DFT results

When ferruccite (NaBF4) [Cmcm] is calculated with r2SCAN0, the theoretical min. direct gap is 12.21 eV, the ρ_calc is 2.65 g cm⁻³ and the formation energy with respect to competing phases is -208 meV/atom. Measurements on NaBF4 (Cmcm) find a density of 2.47 g/cm³ (orthorhombic).

When hexagonal MoZnO4 [P63mc] is calculated with hybrid DFT (HSE06), the theoretical min. direct gap is 6.05 eV. When MoZnO4 (wolframite, P2/c) is measured, the band gap is 3.22 eV.

When orthorhombic TlPS3 [Immm] is calculated with hybrid DFT (HSE06), the theoretical min. direct gap is 2.66 eV.

We ran hybrid DFT (HSE06) on cubic WMgO4 [F-43m] and found that its theoretical min. direct gap is 6.64 eV. Experimentally, WMgO4 (wolframite, monoclinic, P2/c) has a band gap of 4.06 eV.

When monoclinic NiRbO2 [C2/m] is calculated with hybrid DFT (HSE06), the theoretical min. direct gap is 3.11 eV.

When hexagonal RuCsO3 [P63/mmc] is calculated with hybrid DFT (HSE06), the theoretical min. direct gap is 2.66 eV and the ρ_calc is 5.02 g cm⁻³.

When LuPO4 [Cmcm] is calculated with DFT (PBE), the theoretical min. direct gap is 4.92 eV. In the lab, LuPO4 (I41/amd) shows a band gap of 8.27 eV (approximate).

We ran r2SCAN0 on orthorhombic SiO2 [Fdd2] and found that its theoretical min. direct gap is 8.89 eV and its ρ_calc is 2.56 g cm⁻³. As measured, SiO2 (P42/mnm) has an optical gap of 8.75 eV (single crystal, 290 K, optical absorption threshold). As measured, SiO2 (phase not stated) has a density of 2.6 g/cm³ (not fused silica).